Computed values

## Cu2Ti5O12 in P2_1/c
r2SCAN+U results
K_0: 201 GPa

## LaPd5CuSn in P4/mmm
DFT (r2SCAN) results
K_0: 131 GPa

## CsZr12Sb8N8 in R-3m
DFT (r2SCAN) results
K_0: 48 GPa

## SrIrO3 in Cmmm
DFT (r2SCAN) results
K_0: 166 GPa
experimental value: SrIrO3 (Pnma): bulk modulus = 187.1 GPa

## CaY6ThC10 in Pm
DFT (r2SCAN) results
K_0: 99 GPa

## LuAu3O6 in C2/m
DFT (r2SCAN) results
K_0: 59 GPa

## BaLa2NiO5 in P4/nmm
r2SCAN+U results
K_0: 98 GPa

## KMg2RhSb3O11(OH) in P-1
DFT (r2SCAN) results
K_0: 96 GPa

## WFeAl2Si2 in F222
DFT (r2SCAN) results
K_0: 194 GPa

## HgZn4TeSe4 in Imm2
r2SCAN+rVV10 results
K_0: 61 GPa

## NaSiBO4 in I-4
r2SCAN+rVV10 results
K_0: 105 GPa

## SrCaBiTaO6 in R3
DFT (r2SCAN) results
K_0: 87 GPa

## orthorhombic vanadium(III) orthophosphate in Cmcm
DFT (r2SCAN) results
K_0: 120 GPa

## KMo35Sb14P28 in P-6
r2SCAN+rVV10 results
K_0: 51 GPa

## K2SbOF5 in P4nc
r2SCAN+rVV10 results
K_0: 19 GPa

## Pt2Bi5 in C2/c
r2SCAN+rVV10 results
K_0: 76 GPa

## RuTaO5 in P2/m
DFT (r2SCAN) results
K_0: 189 GPa

## Ca4Ga7AlO16 in Pm
DFT (r2SCAN) results
K_0: 154 GPa

## Ca2GaPN4 in I-4
DFT (r2SCAN) results
K_0: 135 GPa

## Ga5GeBiAs3 in Cm
DFT (r2SCAN) results
K_0: 61 GPa

## Zr3Ti2Si3 in Pnma
DFT (r2SCAN) results
K_0: 133 GPa

## ThRu2Si2 in I4/mmm
r2SCAN+rVV10 results
K_0: 180 GPa

## La2PtGe in P21/m
DFT (r2SCAN) results
K_0: 72 GPa

## BaNi3As2 in C2/m
DFT (r2SCAN) results
K_0: 74 GPa

## CrSeS in Imma
DFT (r2SCAN) results
K_0: 46 GPa

## NiCu17P9 in I-4m2
DFT (r2SCAN) results
K_0: 134 GPa

## KPtGa4Ge2 in P4/mmm
r2SCAN+rVV10 results
K_0: 73 GPa

## TaNi5Be2 in P4/nmm
DFT (r2SCAN) results
K_0: 222 GPa

## Ag4TeO5 in C2/c
r2SCAN+rVV10 results
K_0: 90 GPa

## AgAu2Sc2InO6 in C2/m
DFT (r2SCAN) results
K_0: 139 GPa

## CsTiCl3 in Pm-3m
r2SCAN+U results
K_0: 34 GPa

## Mn2Si in P4/nmm
DFT (r2SCAN) results
K_0: 146 GPa